chalcopyrite MgSnAs₂ (110) surface, t_film = 4.3 Å / DFT-LDA / ionization energy 5.55 eV
orthorhombic ordered PbS₀.₆Se₀.₄ (010) surface [Immm, orthorhombic], t_film = 6.1 Å / r2SCAN meta-GGA / ionization energy 4.58 eV
alpha-GeS, 2D slab, 2L / rev-vdW-DF2 / ionization energy 5.11 eV; vs measured: GeS (orthorhombic (GeS-type, Pnma)): ionisation energy = 5.7 eV (photoemission)
orthorhombic ordered Sn₀.₅Ge₀.₅O₂ (100) surface [Cmmm, orthorhombic], t_film = 6.5 Å / DFT (PBEsol) / ionization energy 8.18 eV